Calculated properties

Task: estimate the r²SCAN result for the (001) surface of BaCuO2 in Cmcm (8.0 Å film).
Answer: surface energy σ 0.65 J m-2

Task: estimate the Buckingham (force field) result for a (110) slab of anatase TiO2 (6.6 Å film).
Answer: surface energy σ 2.22 J m-2
Experiment gives TiO2 (anatase, I41/amd) a mean surface energy of 0.7 J/m².

Task: estimate the GGA-PBE result for a (010) slab of WVO4 in Cmmm, no. 65 (10.3 Å film).
Answer: surface energy σ 0.76 J m-2

Task: estimate the GGA-PBEsol result for LaEuVPO8 in I-4m2, no. 119.
Answer: calculated density 5.004 g cm⁻³, mean nearest-neighbour distance 1.760 angstrom, unit-cell edge length a 7.259 angstrom, lattice constant c 6.308 angstrom, average nearest-neighbor distance around V (CN = 4) 1.708 angstrom and average nearest-neighbor distance around P (CN = 4) 1.557 angstrom

Task: estimate the vdW-DF result for MnCo3 in Pmmm.
Answer: net magnetic moment μ 1.13 μ_B/atom
When Co0.75Mn0.25 (alloy, Fm-3m) is measured, the saturation moment per atom is 0.5 μB (magnetisation).

Q: What does DFT-LDA give for Sr2H3I in P-3m1, no. 164 (remark: doubtful: it includes the strain energy of another functional's geometry)?
A: The E_f is -1.08 eV atom⁻¹.

Q: What does GGA-PBEsol give for RbAgHfTe3 in P21/m?
A: The E_f is -0.75 eV atom⁻¹.

Q: What does GGA-PBE give for YSc2AlN4 in C2/m, no. 12?
A: The unit-cell edge length a is 10.61 angstrom, the cell length b is 3.198 angstrom, the lattice constant c is 5.589 angstrom, the calculated density is 4.647 g cm⁻³, the mean nearest-neighbour distance is 2.206 angstrom and the average nearest-neighbor distance around Al (CN = 6) is 2.209 angstrom.